DFT results

| Formula | Symmetry | System | Functional | Result | experimental value |
|---|---|---|---|---|---|
| Ca₅Mn₂O₇ | Immm | - | r2SCAN+U | maximum atomic magnetic moment μ_max 4.27 μ_B; μ_0M 0.00 T; min(E_non-FM) − E_FM -16 meV per magnetic atom | - |
| CdLi₂Si | R-3m | - | r2SCAN | net magnetic moment μ 0.00 μB per atom | - |
| heptascandium decachloride | C2/m | - | r2SCAN | ρ_calc 2.66 g/cm³; cohesive energy E_c 4.40 eV atom⁻¹; electronic density of states at the Fermi level N(E_F) 0.25 per eV per atom | - |
| Bi₂PbSe₄ | R-3m | - | HSE06+D3 | atomic volume 27.1 A^3/atom | - |
| Bi₂GaMnO₆ | Cm | - | r2SCAN+U+rVV10 | ρ_calc 8.25 g/cm³ | - |
| AcAg₃O₁₂P₃ | Fm-3c | - | r2SCAN | atomic volume 14.7 A^3/atom | - |
| RuRe3O12 | P321 | - | r2SCAN | maximum atomic magnetic moment μ_max 0.63 μ_B; μ_0M 0.00 T; min(E_non-FM) − E_FM -7.6 meV per magnetic atom | - |
| CsO₃Ru | P-6m2 | transition: Néel | PBE force theorem, mean field | MFA Néel temperature from force-theorem J_ij 290 K | - |
| IK₂LaO₆ | P-31c | - | r2SCAN | calculated electronic band gap 2.86 eV | - |
| C₂La₂N₄O | C2/c | - | PBE | atomic volume 14.1 A^3/atom | volume = 13.86 Å³/atom (diffraction) |
| Ba₂Nb₃O₁₀Rb | Cmcm | - | r2SCAN | ρ_calc 5.34 g/cm³; energy above the lowest-energy combination of other phases -3 meV/atom; cohesive energy E_c 6.33 eV atom⁻¹ | - |
| F₆Li₄Zn | C2/m | - | r2SCAN | ρ_calc 3.35 g/cm³; cohesive energy E_c 4.17 eV atom⁻¹ | - |
| BrCaO₂Sb | P2₁/m | - | r2SCANh | calculated direct band gap 4.77 eV; ρ_calc 4.50 g/cm³; energy above the lowest-energy combination of other phases -42 meV/atom | - |
| Na2Ba2OTe2 | I4/mmm | - | DD-RSH-CAM with spin-orbit coupling | calculated minimum direct energy gap less the fundamental gap with the dielectric-dependent range-separated hybrid DD-RSH-CAM 0.01 eV | - |
| AuF₈Pb | P1 | - | r2SCAN | atomic volume 13.9 A^3/atom | - |
| CsLi2BS3 | Pnma | - | r2SCAN | net magnetic moment μ 0.00 μB per atom | - |